Calculated properties

DFT (PBE) predicts that SiGe3N4O2 (space group P1) (-1.6% uniaxial strain along [010]) has an a-axis lattice constant of 5.107 Å, a lattice parameter b of 5.387 Å, a cell parameter along the c axis of 5.500 Å, a crystal density of 4.086 g/cm3, a mean nearest-neighbour (NN) spacing of 1.743 Å and a minimum distance from Si to its nearest neighbors of 1.638 Å.
optB88-vdW predicts that CaB2SnO6 (space group R-3) has an average volume per atom of 11.3 Å³/atom. When it is measured, the volume is 10.96 Å³/atom (diffraction).
DFT-LDA gives Si3GeSn2 (space group Imm2) a mean density of states in a window of roughly ±0.2 eV centred on EF of 0.078 states/eV per atom.
PET-OMat-S (machine-learned potential) gives TaNbMo2Al12 (space group Pmmm) (under biaxial strain of +3% in the (001) plane) an average volume per atom of 16.3 Å³/atom.